Calculated properties

GeSb2Te4, two-dimensional structure, using the SnSb2Te4 cell parameters
functional: LDA
valence band maximum below the vacuum level: 5.1 eV

InAl3PAs3 (space group Pm), -0.8% uniaxial strain along [001]
functional: PBEsol
electron effective mass: 0.28 mₑ

CdPbSe2 (space group R-3m)
functional: PBE
electron effective mass: 0.18 mₑ

NiCoGeSi (space group Pmm2), -2.25% uniaxial strain parallel to [100]
functional: SevenNet-l3i5 (machine-learned potential)
energy relative to the unstrained structure: 1.177 meV/atom
tension-positive uniaxial stress: -1.489 GPa

berlinite (AlPO4) (space group P3_121), -1.5% uniaxial strain parallel to [11-20]
functional: CHGNet 0.3.0 (machine-learned potential)
atomic volume: 14 Å³ per atom
measured: unstrained AlPO4 (P3121): volume 12.86 Å³/atom (diffraction)

SnInAu (space group Cm)
functional: PET-OMat-S (machine-learned potential)
enthalpy of formation: -0.2 eV atom⁻¹

ordered Sn0.25Si0.75 (space group P-3m1), ε_biax = -1% in the (10-10) plane
functional: GFN1-xTB (tight binding)
remark: without LO-TO splitting
highest-frequency Γ mode without LO–TO splitting: 470 cm⁻¹

Nb2SiC (space group P4/mmm), ε_biax = -2% in the (001) plane
functional: PBEsol
mean density of states in a window of roughly ±0.2 eV centred on EF: 0.507 states/eV per atom
mean carrier speed at the Fermi energy: 5.847 10⁵ m/s
energy relative to the unstrained structure: 19.88 meV/atom
average in-plane stress (tensile positive): -12.10 GPa

ordered Ga0.75Al0.25N (space group Pm), ε_biax = -1.5% in the (001) plane
functional: PET-MAD-S 1.6 (machine-learned potential)
atomic volume: 11 Å³ per atom

ZnNa2SiO4 (space group Pc), ε_biax = -1.2% in the (001) plane
functional: MACE-MPA-0 (machine-learned potential)
energy relative to the unstrained structure: 0.943 meV/atom
average in-plane stress (tensile positive): -0.941 GPa

Ti2Nb2MoN5 (space group Cm), +1.2% biaxial strain in the (001) plane
functional: PET-OMAD-S (machine-learned potential)
atomic volume: 10 Å³ per atom

ordered TiSi0.5Ge0.5 (space group P2/m), -2.4% uniaxial strain parallel to [100]
functional: PBE
softest optical mode frequency at q = 0 (negative if unstable): 93.15 cm⁻¹

NbTaO5 (space group P1), P1 site ordering, fraction of unlike pairs = 67%
functional: SevenNet-l3i5 (machine-learned potential)
remark: doubtful: the cells may differ in a second way, such as a distortion that only some of them made, so their differences needn't come from the stated change
atomic volume: 14 Å³ per atom

ordered InSe0.25S0.75 (space group P3m1)
functional: PBE+D3(BJ)
electron effective mass: 0.12 mₑ

MnP-type PdSi (space group Pnma)
functional: PBE
theoretical density: 7.421 g/cm3
mean nearest-neighbour (NN) spacing: 2.456 Å
lattice parameter a: 5.613 Å
b lattice parameter: 3.471 Å
cell length c: 6.180 Å
mean Pd-site bond distance (CN = 10): 2.683 Å
measured: density 7.69 g/cm³, a = 5.599, b = 3.381, c = 6.133 Å (diffraction, on the paper's own axes)

ordered CuAl0.5Ga0.5O2 (space group P-3m1)
functional: PBE+U
softest optical mode frequency at q = 0 (negative if unstable): 55.14 cm⁻¹